Calculated properties

Task: estimate the WC result for Ge1 O5 Sc2 (C2/c).
Answer: hole mass (harmonic mean over directions) 2.683 m_e

In the lab, unstrained Al1 Ba1 Ge1 H1 (P3m1) shows a = 4.345 Å (powder diffraction).
Q: What does DFT-PBEsol give for Al1 Ba1 Ge1 H1 (P3m1) ([0001] axis strained uniaxially by +0.5%)?
A: The lattice constant a is 4.325 Å, the lattice constant c is 5.115 Å, the density is 4.769 g/cm³, the mean distance to the nearest neighbour is 2.148 Å, the shortest distance from Ge to its first shell of neighbours is 2.535 Å and the longest distance from Ge to its first shell of neighbours is 2.535 Å.

Q: What does DFT-r2SCAN give for Hf2 Pd12 Sc1 Ti1 (I4/mmm) ([100] axis strained uniaxially by -1%)?
A: The volume is 15.4 Å³ per atom.

Q: What does DFT (LDA) give for C₄H₈N₃O₄P (P1)?
A: The hole mass (harmonic mean over directions) is 5.053 m_e.